tetragonal HfTaC₂ (P4/nmm, No. 129); HSE12s; density of states N(E) averaged over approximately EF ± 0.2 eV 0.214 states/eV per atom
rhombohedral In₂Al₂BAs₅ (R3m, No. 160), (112̄0) surface, film thickness 4.0 Å; hybrid DFT (HSE06); computed bandgap energy 2.06 eV
orthorhombic LaIrZn (Pnma, No. 62), (010) surface, film thickness 8.3 Å; DFT (r2SCAN); work function φ 2.99 eV
Ba7Bi3O2 (I4/mmm), neutral Bi vacancy (12-fold site), 24-atom cell; DFT (PBEsol); density of states N(E) averaged over approximately EF ± 0.4 eV 0.681 states/eV per atom
orthorhombic CsBr₃ (Pnma, No. 62), (010) surface, film thickness 13.1 Å; DFT (PBEsol); electron affinity 3.84 eV
Nb2S (C2/m), (100) surface, 6.8 Å film; DFT (PBEsol); density of states N(E) averaged over approximately EF ± 0.2 eV 0.628 states/eV per atom
rhombohedral Ag₆Al (R3̄, No. 148), (0001) surface, film thickness 9.3 Å; HISS; computed bandgap energy 0.00 eV
grossite (CaAl₄O₇); hybrid DFT (HSE06); cell parameter a 12.87 angstrom; b-axis length 8.886 angstrom; unit-cell parameter c 5.446 angstrom; vs experiment: a = 12.894, b = 8.89, c = 5.449 Å (powder, X-ray diffraction, on the paper's own axes)
monoclinic Ni₅As (C2/m, No. 12), (110) surface, film thickness 8.1 Å; DFT (r2SCAN); surface energy per unit area 1.72 J/m2
tetragonal K₂Li₃AgV₂O₈ (P4̄, No. 81); DFT (r2SCAN); volume per atom 13.1 Å3/atom
rhombohedral GeCr₂VSe₆ (R3, No. 146); HSE03; highest spin moment of any atom 3.132 μ_B
KLiS, slab model of the (100) surface, thickness of about 13 Å, with substitution of the outermost K by Cs; SCAN+rVV10; E_vac − E_VBM 3.62 eV
monoclinic YScGe₄ (P2/c, No. 13); r2SCAN+SOC; density of states N(E) averaged over approximately EF ± 0.4 eV 0.372 states/eV per atom
La3Ni (Pnma); AM05; density of states N(E) averaged over approximately EF ± 0.4 eV 1.251 states/eV per atom
rhombohedral Ag₃Cu (R3̄m, No. 166), (112̄0) surface, film thickness 5.6 Å; DFT (r2SCAN); ⟨dNN⟩ 2.656 angstrom; separation of the film's two opposite outermost atomic planes 4.249 angstrom; min. internuclear distance 2.407 angstrom
triclinic WAl₄ (P1, No. 1), lead-for-tungsten substitution (11-fold site), 1 in every 6 substituted; hybrid DFT (HSE06) (remark: doubtful: it includes the strain energy of another functional's geometry); substitution energy E_sub 3.44 eV